Computed values

formula, symmetry, case, lab value, theory, remark, highest zone-center phonon [cm-1]
InCdVBr6, P312, -, -, SevenNet-l3i5 (machine-learned potential), without LO-TO splitting, 205
copper aluminum sulfide (CuAlS2), "P-4m2, no. 115", at 9 GPa, "CuAlS2 (I-42d) at ambient pressure: highest zone-centre phonon 446 cm⁻¹ (single crystal, 300 K, Raman scattering)", PBEsol, without LO-TO splitting, 491
Zn3NiSc2, "R-3m, no. 166", -, -, PET-OMat-S (machine-learned potential), without LO-TO splitting, 270
AlFe2B2 MAB phase, -, -, -, r²SCAN, without LO-TO splitting, 903
AuMnSc2C, "P4/mmm, no. 123", at 4 GPa, -, HSE03, not the ground state; without LO-TO splitting, 674
LaRa2SbO6, "R-3, no. 148", -, -, r²SCAN, doubtful: the cell may not be fully relaxed; without LO-TO splitting, 718
WPtAg, P4/nmm, -, -, PET-OMat-S (machine-learned potential), without LO-TO splitting, 201
AlZr2, "I4/mcm, no. 140", "+4.5% uniaxial strain along [100], other dimensions held", -, PBEsol, without LO-TO splitting, 376
Mn3Fe5, R32, -, -, r²SCAN, without LO-TO splitting, 371
germanium diphosphide (GeP2), "Pa-3, no. 205", at 4 GPa, -, r²SCAN, without LO-TO splitting, 503
Al2Co, "Cmcm, no. 63", -, -, HSE06, without LO-TO splitting, 476
ordered RbZnP0.5As0.5, "P-6m2, no. 187", -, -, PET-OMat-S (machine-learned potential), without LO-TO splitting, 263
SrGa2S4, I422, -, -, PBEsol, without LO-TO splitting, 393
Bi2CsF7, "Cmmm, no. 65", -0.75% uniaxial strain along [001], -, HSE06, without LO-TO splitting, 445
YInSc6N8, "R3m, no. 160", -, -, PBEsol, without LO-TO splitting, 630
GaAlSb2, I-42d, -, -, PET-OMAD-S (machine-learned potential), without LO-TO splitting, 315
NbTaHfC2, "Imm2, no. 44", "+2% biaxial strain in the (001) plane, other dimensions held", -, MACE-MPA-0 (machine-learned potential), without LO-TO splitting, 612
Pb2HfOS3, Immm, on the lattice of Ba2HfOS3, -, HSE06, doubtful: two programs disagree under PBEsol; without LO-TO splitting, 359
K2CaCdBi2, P-4m2, -, -, PET-OMat-S (machine-learned potential), without LO-TO splitting, 180
Be3N2, P63/mmc, "+2.4% biaxial strain in the (0001) plane, other dimensions held", -, PBEsol, without LO-TO splitting, 1100
V5Mo, P-3m1, -, -, r²SCAN, without LO-TO splitting, 283
RhNaTe2, "R-3m, no. 166", -, -, HSE06, without LO-TO splitting, 212
Ni2Nb3, "I4/mmm, no. 139", on the lattice of Nb3Pd2, -, HSE06, without LO-TO splitting, 180
Ag2BaSi2, "I4/mmm, no. 139", +1% biaxial strain in the (110) plane, -, HSE06, without LO-TO splitting, 366
Sr2Ge4Te5S, C2/m, -, -, HSE06, without LO-TO splitting, 281
ordered Cs2CaTe1.5S0.5, "Cm, no. 8", -, -, PBEsol, without LO-TO splitting, 278
AlSb, P63/mmc, -, AlSb (F-43m): highest zone-centre phonon 319 cm⁻¹ (infrared reststrahlen reflectivity), PET-OMat-S (machine-learned potential), doubtful: it relaxed to a cell whose proportions differ from the given one's by over 8%; without LO-TO splitting, 203
Cu6BSn2, "Fm-3m, no. 225", -, -, HSE06, without LO-TO splitting, 493
rock-salt zirconium monocarbide, -, "+2% uniaxial strain along [111], other dimensions held", "unstrained ZrC (Fm-3m): zone-centre TO phonon 13 THz, or 434 cm⁻¹ (zone-centre optical mode, TO and LO not distinguished)", rev-vdW-DF2, without LO-TO splitting, 421
alpha-ditantalum carbide, "P-3m1, no. 164", +1.2% shear strain between [11-20] and [1-100], -, PBEsol, without LO-TO splitting, 675
dicalcium cuprate (Ca2CuO3), "Immm, no. 71", -, "highest zone-centre phonon 670 cm⁻¹ (powder, FTIR transmission)", PBEsol, without LO-TO splitting, 658
Bi3SbS3Te3, "Pm, no. 6", -, -, r2SCAN+D3(BJ), without LO-TO splitting, 233